Simulation summary

Calculations on cubic Rb3Sb (Fm-3m) with r²SCAN+rVV10 yield a volume of 41.8 Å³ per atom.

With PBEsol, we obtain for NaVN2 (I-42d) a volume of 13.4 Å³ per atom.

With PBE, we obtain for trigonal CuSb₂Se₄ (P3̄m1, no. 164) a volume of 26.9 Å³ per atom.

With rev-vdW-DF2, we obtain for alpha-Cl₂Zn a volume of 24.6 Å³ per atom. When Cl2Zn (P21/c) is measured, the volume is 25.10 Å³/atom (diffraction).

Calculations on monoclinic HfLi₂O₃ (C2/m, no. 12) with r2SCAN yield a volume of 10.1 Å³ per atom.

With r2SCAN, we obtain for tetragonal BrGeY (P4/nmm, no. 129) a volume of 24.6 Å³ per atom.

Calculations on tetragonal PPd₄PtSb (P4/mmm, no. 123) with r2SCAN yield a volume of 15.9 Å³ per atom.

With r2SCAN, we obtain for cubic BGd₂Ir₆ (Fm3̄m, no. 225) a volume of 15.5 Å³ per atom.

With r²SCAN+U, we obtain for CdNiO3 (R-3) a volume of 10.9 Å³ per atom.

Calculations on tetragonal AcGaSi (I4₁md, no. 109) with r2SCAN yield a volume of 24.7 Å³ per atom.

With r2SCAN, we obtain for Ac4(AsO3)3(AsO4) (P1) a volume of 16.0 Å³ per atom.

Calculations on orthorhombic Ca₃InP₃ (Pnma, no. 62) with r2SCAN yield a volume of 24.1 Å³ per atom.

Calculations on tetragonal Ac₂BaMgO₅ (I4/mcm, no. 140) with r2SCAN yield a volume of 16.6 Å³ per atom.

Calculations on hexagonal Al₃C₃NY₂ (P6̄m2, no. 187) with r2SCAN yield a volume of 13.1 Å³ per atom.

With r2SCAN, we obtain for rhombohedral NSr₂ (R3̄m, no. 166) (NM calculation) a volume of 29.8 Å³ per atom.

Calculations on tetragonal Hf₄NaSiSn₂ (I4/mcm, no. 140) (NM calculation) with r2SCAN yield a volume of 20.6 Å³ per atom.

With PBE, we obtain for orthorhombic CdPt₂Sr₂ (Immm, no. 71) a volume of 25.5 Å³ per atom. In the lab, it shows a volume of 24.86 Å³/atom (293 K, diffraction).

With r²SCAN+rVV10, we obtain for tetragonal S₃Sr (P4̄2₁m, no. 113) a volume of 22.1 Å³ per atom.

Calculations on nickeline (AsNi) with r2SCAN yield a volume of 14.1 Å³ per atom. In experiments on it, the volume is 14.07 Å³/atom (diffraction).

Calculations on rhombohedral In₂S₄Zn with r²SCAN+rVV10 yield a volume of 22.5 Å³ per atom. In the lab, In2S4Zn (R3m) shows a volume of 22.65 Å³/atom (diffraction).

Calculations on orthorhombic BrCuHgS (Pbam, no. 55) with r2SCAN yield a volume of 23.7 Å³ per atom. Measurements on it find a volume of 23.72 Å³/atom (diffraction).

With r²SCAN+U, we obtain for Sr6Ni4Ga2O17 (P-6) a volume of 12.8 Å³ per atom.

With r2SCAN, we obtain for BaAl3 (I-4m2) a volume of 26.1 Å³ per atom.

Calculations on cubic PbPd₂Yb (Fm3̄m, no. 225) with LDA yield a volume of 18.6 Å³ per atom.